Si11C in Pm, under biaxial strain of +0.5% in the (001) plane; Tersoff (force field); volume 18.1 Å³ per atom
germanium-IV, under 8 GPa pressure; CHGNet 0.3.0 (machine-learned potential); volume 19.3 Å³ per atom; vs lab value: Ge (Fd-3m) at ambient pressure: volume 22.63 Å³/atom (diffraction)